Simulation summary

cubic MnPb (P213) | LDA (remark: not the ground state; doubtful: it includes the strain energy of another functional's geometry) | E_f 0.58 eV per atom
Mo4S5Se3 (P3m1) | PBE+D3(BJ) | calculated lowest direct bandgap 1.144 eV
CrB-type ZrAl | PBE | V/N 19.9 Å^3/atom
TaNbP2 (Imm2) | PBE | length of lattice vector a 3.333 Å | b lattice parameter 3.347 Å | lattice constant c 11.43 Å | ρ 8.750 g/cc | ⟨dNN⟩ 2.536 Å
NbWS4, sheet, +1% uniaxial strain in its plane, at right angles to a shortest lattice vector | PET-OMAD-S (machine-learned potential) | E_strain 0.872 meV/atom | σ2D (uniaxial, tensile positive) 0.930 N/m
Ge2SSe (P21/c) | PET-OMat-S (machine-learned potential) (remark: doubtful: it includes the strain energy of another functional's geometry) | configurational energy (Pm ordering taken as zero) -1.849 meV/atom
MgVPCl (P4/mmm), -2.25% biaxial strain in the (001) plane | PBE (remark: doubtful) | electronic density of states near the Fermi level (within about 0.4 eV) 0.614 states/eV per atom
tetragonal trimolybdenum phosphide (I-42m) | PBE | V/N 14.6 Å^3/atom [experiment: volume = 14.46 Å³/atom (173 K, diffraction)]